Computed values

We ran rVV10 on tetragonal Cd$_2$InTlF$_4$Cl$_2$ (space group I4mm, no. 107) and found that its electron effective mass is 0.58 m_0.

We ran PBEsol on Ag2Ga2Te3S (space group C2) and found that its volume is 27.3 A^3/atom.

We ran N12 on AgCdBi (space group C2/m) and found that its volume is 24.7 A^3/atom.

When 3R-niobium diselenide (-1.5% uniaxial strain along [11-20]) is calculated with r2SCAN+D3(BJ), the frequency of the lowest Γ-point optical mode (negative values denote imaginary frequencies) is 134.8 cm⁻¹.

When monoclinic Ni$_2$FeTe$_4$ (space group C2/m, no. 12) (at 7.5 GPa) is calculated with N12 (remark: doubtful: the average over energy may be far from the value at the Fermi level itself, and can even change the other way), the density of states within about 0.2 eV of the Fermi energy is 0.721 states/eV per atom.

When MgCu2SnTe4 (space group I-42m) is calculated with PBEsol (remark: without LO-TO splitting), the highest Γ-point phonon frequency is 268 cm⁻¹.

When tetragonal RuGe$_2$ (space group I4/mcm, no. 140) is calculated with r2SCAN+SOC, the formation energy is -0.08 eV per atom.

When trigonal Ta$_2$WS$_5$Te (space group P3m1, no. 156) is calculated with r2SCAN+D3(BJ)+SOC, the density of states within about 0.2 eV of the Fermi energy is 0.616 states/eV per atom.

We ran HSE06 on β-tungsten monoboride (+2.4% uniaxial strain along [010]) and found that its calculated E$_{gap}$ is 0.00 eV. Measurements on unstrained WB (Cmcm) find a band gap of 0 eV (a metal, no gap).

When cubic Cu$_3$Pt (space group Pm$\bar{3}$m, no. 221) is calculated with r2SCAN+D3(BJ)-ATM+SOC, the volume is 12.4 A^3/atom.

We ran optB88-vdW on Ti2TaIn (space group P4/mmm) (remark: doubtful: it includes the strain energy of another functional's geometry) and found that its formation energy is -0.12 eV per atom.

When monoclinic AlGaP$_2$ (space group P2$_1$/m, no. 11) is calculated with SCAN (remark: doubtful: it includes the strain energy of another functional's geometry), the formation energy is -0.39 eV per atom.